DFT results

## Ge₃S₂Se in P-3m1
PET-OMAD-S (machine-learned potential) results
volume: 19.8 Å³/atom

## TlSe-type InGaSe₂, -1.5% biaxial strain in the (110) plane
r²SCAN results
energy relative to the unstrained cell: 2.763 meV/atom
mean in-plane stress, positive in tension: -1.073 GPa

## hafnium ruthenium nitride (HfRuN₂) in P-3m1
r²SCAN results
volume: 11.0 Å³/atom

## tantalum oxide (Ta₂O₅) in Pmmn, +1.5% biaxial strain in the (100) plane
PW91 results
remark: doubtful
mean electron mass: 0.47 m_e

## Zr₃GeO₈ in Amm2
PBE results
mean electron mass: 0.76 m_e

## wurtzite CdS in P63mc
PBE results
mean electron mass: 0.12 m_e
observed: electron mass = 0.2 m_e (300 K)

## Zn₃SSeTe in P3m1
PW91 results
hole mass (harmonic mean over directions): 0.205 m_e
shear modulus (Hill average): 22.91 GPa
Young's modulus (Hill average): 60.41 GPa
elastic constant C11: 91.18 GPa
elastic constant C12: 39.36 GPa

## InScN2 in P3m1, on the lattice of YScN2
PBEsol results
mean electron mass: 0.49 m_e

## lithium magnesium lead germanide (Li₂MgPbGe₂) in R3m
PET-OMat-S (machine-learned potential) results
shear modulus (Hill average): 20.44 GPa
Young's modulus (Hill average): 51.84 GPa
elastic constant C11: 68.05 GPa
elastic constant C12: 25.11 GPa
elastic constant C13: 21.68 GPa
elastic constant C33: 62.55 GPa

## Mg₄As₂Se in P-6m2
optB88-vdW results
computed band gap: 0.32 eV

## FeB in Pnma, +1% uniaxial strain along [001]
PBEsol results
density of states within about 0.2 eV of the Fermi level: 0.801 states/eV per atom
spin polarisation near the Fermi level: -77.07 %
largest spin moment on one atom: 1.163 μB
energy relative to the unstrained cell: 1.018 meV/atom
uniaxial stress, positive in tension: 4.004 GPa
observed: unstrained FeB (Pnma): ordered moment = 1.1 μB (for Fe, 4 K, magnetisation)

## barium antimonide (Ba₂Sb) in I4/mmm
PBEsol results
volume: 41.6 Å³/atom